{"formula": "Cd₄CrPaO₈", "sg": "R3m", "xc": "r2SCAN+U", "effective mass of conduction electrons within the a–b plane [m_0]": 0.45, "electron effective mass along [001] [m_0]": 0.44}
{"formula": "Y₂ScAu₃", "sg": "P4/mmm", "xc": "r2SCAN", "Y-4d N(EF) per eV per Y atom": 0.67, "Sc-3d N(EF) per eV per Sc atom": 0.73, "Au-5d N(EF) per eV per Au atom": 0.083}
{"formula": "C₂₄H₁₂B₂N₄S₄", "sg": "P1̄", "xc": "r2SCAN+rVV10", "cell volume per atom [Å^3/atom]": 12.1, "measured": "volume 12.53 Å³/atom (173 K, diffraction)"}
{"formula": "BeMoN₂", "sg": "P6₃mc", "xc": "r2SCAN", "Be–N nearest-neighbor distance [Å]": 1.61, "Mo–N nearest-neighbor distance [Å]": 2.05}
{"formula": "Te", "sg": "R-3m", "xc": "r2SCAN+rVV10", "reflectivity at 450 nm [%]": 97, "reflectivity at 550 nm [%]": 97, "reflectivity at 633 nm [%]": 98, "reflectivity at 650 nm [%]": 98}
{"formula": "BaAg₂Sb₂", "sg": "P4/nmm", "xc": "r2SCAN+rVV10", "CIELAB lightness": 69, "CIELAB red-green coordinate a*": -1, "colour coordinate b*": -8, "colour coordinate C* (CIELAB)": 8}
{"formula": "Ba₆IrPd₂", "sg": "Pnnm", "xc": "r2SCAN", "Ba–Ir nearest-neighbor distance [Å]": 3.02, "Ba–Pd nearest-neighbor distance [Å]": 3.20}
{"formula": "K₂NiMnS₄", "sg": "Fddd", "xc": "r2SCAN", "highest spin moment in any atom-centred sphere [μ_B]": 2.75}